Compound	Space group	observed	Method	E_f [eV per atom]
Si3ON3F	Pm	-	r2SCAN meta-GGA	-1.92
K₂HgF₆	Fm3̄m, no. 225	-	r2SCAN meta-GGA	-1.97
B2 HfPd	-	HfPd (Cmcm): formation enthalpy -134.8 kJ/mol (high-temperature mixing calorimetry at 1400 K)	DFT (PBE)	-0.60
Hf₃AlN	Cmcm, no. 63	-	r2SCAN+rVV10	-1.08